Computed values

DFT (PBEsol) run on tetragonal AlIn2N3 [I-4m2, no. 119], +2.4% uniaxial strain along [001] finished: lowest zone-center optical phonon frequency (negative if imaginary) = 99.73 1/cm, Tr(κL)/3 at room temperature = 70.05 W/(m·K), lattice contribution to the thermal conductivity normal to the c axis at room temperature = 81.43 W/(m·K), mean phonon thermal conductivity κph at room temperature, excluding phonon-isotope scattering = 70.61 W/(m·K)
PET-MAD-S 1.6 (machine-learned potential) run on AlB2-type YB2 [P6/mmm], +1.5% biaxial strain in the (10-10) plane finished: lowest zone-center optical phonon frequency (negative if imaginary) = 309.4 1/cm
DFT (PBE) run on rhombohedral LiO2Rh [R-3m, no. 166], on the lattice of LiCoO2 finished: lowest zone-center optical phonon frequency (negative if imaginary) = 331.2 1/cm
DFT-LDA run on trigonal trimagnesium diantimonide finished: lowest zone-center optical phonon frequency (negative if imaginary) = 75.02 1/cm
EDIP (force field) run on wurtzite carborundum, -2.25% biaxial strain in the (10-10) plane finished: lowest zone-center optical phonon frequency (negative if imaginary) = 318.0 1/cm
DFT (PBEsol) run on hexagonal tungsten monocarbide [P-6m2, no. 187] finished: lowest zone-center optical phonon frequency (negative if imaginary) = 591.4 1/cm, ρab (phonon-limited, 300 K) = 11.13 μΩ-cm, phonon-limited electrical resistivity ρc at room temperature = 11.19 μΩ-cm, EPC constant λ = 0.155, electronic mean free path at room temperature = 25.14 nm; vs measured: resistivity = 19.2 μΩ cm (printed as conductivity), resistivity = 19 μΩ cm
DFT (PBEsol) run on alpha-dilithium oxide, -1% biaxial strain in the (001) plane finished: lowest zone-center optical phonon frequency (negative if imaginary) = 461.0 1/cm, Tr(κL)/3 at room temperature = 22.52 W/(m·K), lattice contribution to the thermal conductivity normal to the c axis at room temperature = 22.31 W/(m·K), phonon thermal conductivity along the c-axis at room temperature = 22.94 W/(m·K), mean phonon thermal conductivity κph at room temperature, excluding phonon-isotope scattering = 23.32 W/(m·K)
DFT (PBEsol) run on α-quartz silicon(IV) oxide, +3.6% uniaxial strain along [0001] finished: lowest zone-center optical phonon frequency (negative if imaginary) = 115.6 1/cm, Tr(κL)/3 at room temperature = 3.914 W/(m·K), lattice contribution to the thermal conductivity normal to the c axis at room temperature = 3.199 W/(m·K), phonon thermal conductivity along the c-axis at room temperature = 5.343 W/(m·K), mean phonon thermal conductivity κph at room temperature, excluding phonon-isotope scattering = 3.922 W/(m·K); vs measured: unstrained SiO2 (P3121): thermal conductivity = 10.4 W/(m K) (single crystal, along c, 300 K, TPRC recommended value from compiled measurements); unstrained SiO2 (quartz, P3121): thermal conductivity = 7.7 W/(m K), thermal conductivity = 7.44 W/(m K) (single crystal, in the basal plane, 255.4 K)